Formula; Symmetry; Case; Functional; Result; lab value
AlN; F-43m; at 3 GPa; SevenNet-0 (machine-learned potential); volume 10.5 Å³ per atom; AlN (P63mc) at ambient pressure: volume 10.43 Å³/atom (diffraction)
BiSbSi2O7; C2; -; PBEsol; median energy of optical transitions 6.984 eV; -
tetragonal Al3Cu4; No. 139; -0.5% uniaxial strain along [001]; PBEsol; "D(E) averaged from about 0.2 eV below to about 0.2 eV above EF 0.192 states/eV per atom; strain energy Es 0.145 meV/atom"; -
tetragonal ZnAl2HfN4; No. 121; -; optPBE-vdW; calculated VBM–CBM gap 2.68 eV; -